Simulation summary

formula & space group & system & theory & atomic volume [Å^3/atom] & experiment \\
\hline
double perovskite IrCuLa$_2$O$_6$ & P2$_1$/c, no. 14 & - & DFT (r2SCAN) & 13 & - \\
NbTaLi$_2$O$_4$ & I$\bar{4}$m2, no. 119 & - & DFT (r2SCAN) & 9 & - \\
Sr$_4$SiI$_4$ & C2/m, no. 12 & - & r2SCAN+rVV10 & 41 & - \\
MnPbTeO$_6$ & P312, no. 149 & - & DFT-PBE & 14 & - \\
NbZr$_3$CeN$_5$ & R3m, no. 160 & - & DFT (r2SCAN) & 12 & - \\
orthoferrite FeYbO$_3$ & Pnma, no. 62 & - & r2SCAN+U & 11 & volume = 11.01 Å³/atom (diffraction) \\
ThCeBr$_7$ & R3m, no. 160 & - & r2SCAN+U & 33 & - \\
Tl2AgAsS4 & Fddd & - & r2SCAN+rVV10 & 26 & - \\
BeRbSb & P6$_3$/mmc, no. 194 & - & r2SCAN+rVV10 & 29 & - \\
Al$_2$Pd$_3$Sr & P6/mmm, no. 191 & - & DFT (r2SCAN) & 18 & - \\
Au$_3$Cs$_3$P$_2$ & Cmcm, no. 63 & - & r2SCAN+rVV10 & 32 & - \\
FeF$_3$ & P6$_3$22, no. 182 & - & DFT (r2SCAN) & 12 & FeF3 (R-3c): volume = 12.98 Å³/atom (diffraction) \\
RbCdBr3 & I4/mcm & - & DFT (r2SCAN) & 33 & - \\
La4Cu3MoO12 & R3m & - & DFT (r2SCAN) & 15 & La4Cu3MoO12 (Pm): volume = 14.90 Å³/atom (153 K, diffraction) \\
Li2MnS2 & Ibam & - & DFT (r2SCAN) & 17 & - \\
La2Ti2O5Se2 & I4/mmm & - & hybrid DFT (HSE06) & 17 & - \\
CrFe$_3$AgSe$_5$ & Cm, no. 8 & - & DFT (r2SCAN) & 22 & - \\
SrTc2O8 & P-3m1 & no spin & DFT-PBE & 23 & - \\
PbCu2Pd4O8 & I4/mmm & - & DFT (r2SCAN) & 14 & - \\
VPbOF$_5$ & Ima2, no. 46 & - & DFT-PBE & 27 & - \\
VLi$_3$O$_4$ & Cmcm, no. 63 & - & DFT (r2SCAN) & 11 & VLi3O4 (Pmn21): volume = 10.65 Å³/atom (diffraction) \\
YMnPt & Pnma & - & DFT (r2SCAN) & 20 & - \\
GaPtLi$_2$ & F$\bar{4}$3m, no. 216 & - & r2SCAN+rVV10 & 13 & volume = 13.97 Å³/atom (diffraction) \\
BiEu$_2$As & P6$_3$/mmc, no. 194 & - & DFT (r2SCAN) & 32 & - \\